{"formula": "MgZn₂O₃ (11-20)", "sg": "P3m1, no. 156", "case": "9.8 Å film", "experiment": "MgZn2O3 (alloy, P63mc): band gap 3.99 eV (film, optical transmission)", "xc": "HSEsol", "calculated smallest direct gap [eV]": 3.167}
{"formula": "zinc-blende BP", "sg": "F-43m", "case": "(110) surface, 16.0 Å film", "experiment": "BP (F-43m): smallest direct gap 4.25 eV (film, photo- and electroreflectance)", "xc": "HSE06", "calculated smallest direct gap [eV]": 2.340}
{"formula": "tungstenite (tungsten(IV) sulfide)", "sg": "P6₃/mmc, no. 194", "case": "nanosheet, 4 layers", "experiment": "WS2 (P63/mmc): smallest direct gap 1.97 eV (roughly, as the A exciton's energy, at an unstated temperature, by spectroscopic ellipsometry, on exfoliated multilayer flakes)", "xc": "HSE06@PBE", "calculated smallest direct gap [eV]": 2.344}
{"formula": "diamond cubic Si", "sg": "Fd-3m", "case": "(001) surface, 20.4 Å film, hydrogen-capped", "experiment": "bulk Si (diamond, Fd-3m): smallest direct gap 3.4 eV (approximate)", "xc": "LDA", "calculated smallest direct gap [eV]": 0.711}
{"formula": "cubic strontium difluoride (111)", "sg": "Fm-3m, no. 225", "case": "10.0 Å film", "xc": "HSE06@PBE", "calculated smallest direct gap [eV]": 8.489}
{"formula": "rubidium bromide", "sg": "Pm-3m, no. 221", "experiment": "RbBr (Fm-3m): band gap 7.2 eV", "xc": "PBEsol", "calculated smallest direct gap [eV]": 4.470}
{"formula": "Cu₂GaAlO₄", "sg": "P-3m1, no. 164", "xc": "HSE06", "calculated smallest direct gap [eV]": 3.924}
{"formula": "Al₂PAs", "sg": "R3m, no. 160", "xc": "PBEsol", "calculated smallest direct gap [eV]": 2.013}
{"formula": "In₂SeS", "sg": "P-3m1, no. 164", "xc": "r2SCAN+D3(BJ)", "calculated smallest direct gap [eV]": 1.012}
{"formula": "MoSeTe", "sg": "P6₃mc, no. 186", "case": "nanosheet, 2 layers", "xc": "HSE06@PBE", "calculated smallest direct gap [eV]": 1.423}
{"formula": "InAlS₃", "sg": "Cm, no. 8", "case": "nanosheet, 2 layers", "xc": "HSE06", "calculated smallest direct gap [eV]": 2.630}
{"formula": "tellurium(IV) oxide (100)", "sg": "P4₃2₁2, no. 96", "case": "9.6 Å film", "experiment": "bulk TeO2 (alpha-TeO2 (paratellurite), P41212): smallest direct gap 3.79 eV (powder, diffuse reflectance spectroscopy)", "xc": "PBEsol", "calculated smallest direct gap [eV]": 2.756}
{"formula": "SnSiO₄ (110)", "sg": "C222₁, no. 20", "case": "15.3 Å film", "xc": "PBE0@PBE", "calculated smallest direct gap [eV]": 5.336}
{"formula": "CuPt-ordered InGaP₂", "sg": "R3m, no. 160", "experiment": "band gap 1.85 eV (CuPt-ordered, 298 K, ordered alloy, smallest gap observed)", "xc": "HSE06@PBE", "calculated smallest direct gap [eV]": 1.454}
{"formula": "Hf₂TiS₃Se₃", "sg": "Cm, no. 8", "case": "nanosheet, 2 layers", "xc": "HSEsol", "calculated smallest direct gap [eV]": 0.975}
{"formula": "HInO₂ (100)", "sg": "Pmn2₁, no. 31", "case": "9.9 Å film", "experiment": "HInO2 (Pmn21): optical gap 3.7 eV (at an unstated temperature, by diffuse reflectance, on a powder)", "xc": "HSE06@PBE", "calculated smallest direct gap [eV]": 3.345}
{"formula": "rock-salt caesium chloride (001)", "case": "3.4 Å film", "experiment": "bulk CsCl (Pm-3m): band gap 8.2 eV", "xc": "PBE", "calculated smallest direct gap [eV]": 4.625}
{"formula": "disilver sulfide", "sg": "Cmcm, no. 63", "experiment": "Ag2S (monoclinic phase I (distorted anti-PbCl2 type), P21/c): band gap 0.9 eV (synchrotron IR transmission)", "xc": "PBE", "calculated smallest direct gap [eV]": 0.901}
{"formula": "LaOBiS2", "sg": "P4/nmm", "case": "sheet, 1 layer", "experiment": "bulk LaOBiS2 (tetragonal layered, CeOBiS2 type, P4/nmm): band gap 1.0 eV (powder, diffuse reflectance)", "xc": "HSE06@PBE", "calculated smallest direct gap [eV]": 1.280}
{"formula": "HgTiN₂", "sg": "P3m1, no. 156", "xc": "HSE06", "calculated smallest direct gap [eV]": 2.061}
{"formula": "zinc monoselenide", "case": "(110) thin film, about 12 Å thick", "xc": "HSE06", "calculated smallest direct gap [eV]": 2.691}
{"formula": "CaTlScN₂ (11-20)", "sg": "R3m, no. 160", "case": "6.8 Å film", "xc": "HSEsol", "calculated smallest direct gap [eV]": 2.101}
{"formula": "BiSbI₆", "sg": "P312, no. 149", "case": "nanosheet, 1 layer", "xc": "PBE0@PBE", "calculated smallest direct gap [eV]": 3.777}
{"formula": "rock-salt SrSe", "sg": "Fm-3m", "case": "(110) surface, 8.8 Å film", "experiment": "bulk SrSe (NaCl structure, Fm-3m): smallest direct gap 4.47 eV (2 K, at X)", "xc": "r²SCAN", "calculated smallest direct gap [eV]": 2.457}
{"formula": "half-Heusler HfPtGe", "sg": "F-43m, no. 216", "xc": "HSE06", "calculated smallest direct gap [eV]": 2.160}
{"formula": "wurtzite cadmium(II) telluride (10-10)", "case": "4.0 Å film", "experiment": "CdTe (P63mc): band gap 1.47 eV (film, UV-Vis absorption)", "xc": "HSE06@PBE", "calculated smallest direct gap [eV]": 2.469}
{"formula": "Ga4TeSe3", "sg": "P2/m", "xc": "HSE06@PBE", "calculated smallest direct gap [eV]": 1.382}
{"formula": "zinc-blende aluminum monophosphide", "experiment": "smallest direct gap 3.62 eV", "xc": "HSE06", "calculated smallest direct gap [eV]": 4.216}
{"formula": "ZrSnS₂Se₂", "sg": "Pm, no. 6", "case": "nanosheet, 1 layer", "xc": "r²SCAN", "calculated smallest direct gap [eV]": 0.792}
{"formula": "SnGeSi", "sg": "C2/m, no. 12", "xc": "r2SCAN+D3(BJ)", "calculated smallest direct gap [eV]": 0.518}
{"formula": "zirconium orthogermanate (010)", "sg": "Cmmm, no. 65", "case": "10.0 Å film", "xc": "HSE06@PBE", "calculated smallest direct gap [eV]": 2.654}
{"formula": "Mg₃ZnO₄ (110)", "sg": "P4/mmm, no. 123", "case": "4.2 Å film", "xc": "PBE+D3(BJ)", "calculated smallest direct gap [eV]": 2.788}